Ca2FeVO6 (space group P21/c); r²SCAN+U; mean atomic volume: 10.9 Å³/atom
Np$_{3}$CrTl$_{3}$Se$_{8}$ (space group No. 166); r²SCAN+rVV10; mean atomic volume: 29.9 Å³/atom
Ca2Rh2Al3 (space group C2/m); r²SCAN; mean atomic volume: 19.8 Å³/atom
CuRh$_{5}$Y$_{2}$Si$_{2}$ (space group No. 127); r²SCAN; mean atomic volume: 15.8 Å³/atom
Hf$_{4}$ZnN$_{2}$S (space group No. 187); r²SCAN; mean atomic volume: 14.9 Å³/atom
FrCl$_{5}$ (space group No. 12); r²SCAN+rVV10; mean atomic volume: 30.8 Å³/atom
Pu$_{2}$BaLiBr$_{8}$ (space group No. 10); r²SCAN+rVV10; mean atomic volume: 34.6 Å³/atom
ordered La$_{3}$Mg$_{0.5}$Zn$_{0.5}$ (space group No. 139); r²SCAN; mean atomic volume: 33.8 Å³/atom
NiMn$_{2}$Si (space group No. 216); r²SCAN; mean atomic volume: 12.0 Å³/atom
Ga$_{6}$Ni$_{10}$B (space group No. 162); r²SCAN; mean atomic volume: 11.5 Å³/atom
alpha-boron oxide (space group No. 152); r²SCAN; mean atomic volume: 9.2 Å³/atom; vs experiment: volume = 9.05 Å³/atom (diffraction)
AgSr$_{2}$ (space group No. 140); r²SCAN; mean atomic volume: 38.2 Å³/atom